| formula | symmetry | system | method | remark | result | expt. |
|---|---|---|---|---|---|---|
| Fe5Al4Si | P4/mmm | neutral Fe-on-Al antisite (14-fold site), 40-atom cell, from the pure elements | PET-OMat-S (machine-learned potential) | - | defect formation enthalpy ΔH_f 0.66 eV | - |
| FeMn6Pt | P4/mmm, tetragonal | - | mBEEF | doubtful | density of electronic states g(E) within roughly 0.4 eV on either side of the Fermi level 0.961 states/eV per atom; DOS spin polarization near E_F -11.03 %; highest spin magnetic moment among all atomic sites 3.061 μ_B | - |
| Ca4TeSF4 | Cmmm | - | PET-MAD-S 1.6 (machine-learned potential) | - | polycrystalline shear modulus in the Voigt-Reuss-Hill approximation 28.92 GPa; aggregate Young's modulus Y (VRH) 75.19 GPa; frequency of the highest optical mode at Γ in the computed cell 389.1 cm-1; enthalpy of mixing ΔH_mix from the I4/mmm end members Ca2TeF2 and Ca2SF2 19.46 meV/atom; ν (Hill average) 0.300; polycrystalline longitudinal sound velocity 5.294 km s⁻¹ | - |
| Al4PdRu3 | Pmmm, orthorhombic | neutral Al vacancy defect (next to 6 Al, 2 Pd and 6 Ru), 32 atoms per supercell | PBEsol | - | density of electronic states g(E) within roughly 0.4 eV on either side of the Fermi level 0.649 states/eV per atom | - |
| H6PtRb2 | Fm-3m, cubic | - | sX-LDA | - | theoretical E_g 4.25 eV | - |
| BiO5RbSr2 | Immm, orthorhombic | (100) face, 8.5-Å-thick slab | r2SCAN+D3(BJ) | - | VBM depth below vacuum 4.32 eV | - |
| LaPd4Zn | Cmmm, orthorhombic | neutral native La interstitial, 36 atoms per supercell, pure elements as reference | PBEsol | - | defect formation enthalpy ΔH_f 1.21 eV | - |
| ZrTaC2 | P4/nmm | (001) surface, 9.1 Å film | HISS | - | density of electronic states g(E) within roughly 0.2 eV on either side of the Fermi level 0.213 states/eV per atom | - |
| CoW | P63/mmc, hexagonal | Ir dopant on a Co site, 1 out of 18 | r2SCAN | - | density of electronic states g(E) within roughly 0.4 eV on either side of the Fermi level 0.825 states/eV per atom | - |
| Rh3V2 | Immm, orthorhombic | (001) face, 6.9-Å-thick slab | PBEsol | - | density of electronic states g(E) within roughly 0.2 eV on either side of the Fermi level 1.254 states/eV per atom | - |
| Y4SnN2S | P-6m2 | neutral Y vacancy (site 1 of 2), 32-atom cell | LDA | - | density of electronic states g(E) within roughly 0.4 eV on either side of the Fermi level 0.322 states/eV per atom | - |
| HS2Sb | P-1, triclinic | neutral native Sb interstitial, 32 atoms per supercell | HSE06+D3(BJ) | - | theoretical largest eigenvalue gap in the neighborhood of the Fermi level 0.997 eV; theoretical occupied-unoccupied gap 0.000 eV | - |
| RuV7 | Im-3m, cubic | - | r2SCAN | - | a-axis lattice constant 5.951 Å | - |
| BaSrSi | F-43m | (110) surface, 10.9 Å film | LDA | - | electron affinity χ 1.77 eV | - |
| HfPTi | P31m, trigonal | neutral Ti vacancy defect, 27 atoms per supercell, pure elements as reference | rev-vdW-DF2 | doubtful: it includes the strain energy of another functional's geometry | defect formation enthalpy ΔH_f 1.59 eV | - |
| NiZrP2 | P4/nmm | S substituting for P (8-fold site), 1 in 16 | MACE-MPA-0 (machine-learned potential) | - | energy of substitution 0.05 eV | - |
| NbSnS2Se2 | C2/m | sheet, 1 layer | LDA | - | theoretical E_g 0.00 eV | - |
| LaRhNiP2 | P4/nmm | (100) surface, 12.2 Å film | r2SCAN | - | surface energy σ 1.11 J/m2 | - |
| Ta2RuNi5 | Cmmm | - | r2SCAN | - | density of electronic states g(E) within roughly 0.4 eV on either side of the Fermi level 0.484 states/eV per atom; polycrystalline shear modulus in the Voigt-Reuss-Hill approximation 120.1 GPa; aggregate Young's modulus Y (VRH) 310.5 GPa; ν (Hill average) 0.293; polycrystalline longitudinal sound velocity 5.703 km s⁻¹; polycrystalline transverse sound velocity 3.086 km s⁻¹ | - |
| AuBi | Fddd, orthorhombic | - | r2SCAN | - | a-axis lattice constant 7.359 Å; b-axis length 9.162 Å; unit cell dimension c 11.77 Å; ρ_calc 13.59 g/cm³; nearest-neighbor distance averaged over all atoms 2.933 Å; min. internuclear distance 2.912 Å | - |
| La2Sr | I4/mmm, tetragonal | (110) face, 10.6-Å-thick slab | r2SCAN+SOC | - | theoretical E_g 0.00 eV | - |
| I6NbRb2 | Fm-3m, cubic | - | r2SCAN | - | formation energy from the elements -1.24 eV atom⁻¹ | - |
| OsAl2 | I4/mmm | - | LDA | - | theoretical E_g (direct) 1.197 eV | - |
| La4AgAl | P4/mmm | - | PBEsol | without LO-TO splitting | top zone-centre optical mode 213 cm-1 | - |
| CdK2Sn | Cmcm, orthorhombic | neutral native Sn interstitial, 32 atoms per supercell | r2SCAN | - | largest displacement of a host atom 1.148 Å | - |
| SrAg2Zn | R3m | neutral Ag interstitial, 32-atom cell, from the pure elements | PET-OMAD-S (machine-learned potential) | - | defect formation enthalpy ΔH_f 0.01 eV | - |
| Sr2CeIrO6 | P21/c | (010) surface, 5.8 Å film | HSE06 | - | theoretical E_g 1.64 eV | bulk Sr2CeIrO6 (P21/c): band gap = 0.3 eV (activation fit to high-temperature resistivity) |
| BaTiO3 | C2/m | neutral O vacancy (site 3 of 3), 30-atom cell | r2SCAN+rVV10 | - | cell spin magnetic moment 2 μ_B; highest spin magnetic moment among all atomic sites 0.394 μ_B | - |
| B3KO6Zn | P-1, triclinic | neutral O vacancy defect (site 4 of 6), 44 atoms per supercell, pure elements as reference | r2SCAN+D4 | - | defect formation enthalpy ΔH_f 6.22 eV | - |
| Pb3Se2Te | P2/m, monoclinic | (110) face, 7.6-Å-thick slab | LDA | - | electron affinity χ 4.18 eV | - |
| PuIr2Si2 | P4/nmm | - | rVV10 | not the ground state | theoretical E_g 0.00 eV | - |
| Al3Mg2Ni | P63/mmc, hexagonal | neutral Ni vacancy defect, 36 atoms per supercell, pure elements as reference | HSE06 | doubtful: it includes the strain energy of another functional's geometry | defect formation enthalpy ΔH_f 2.50 eV | - |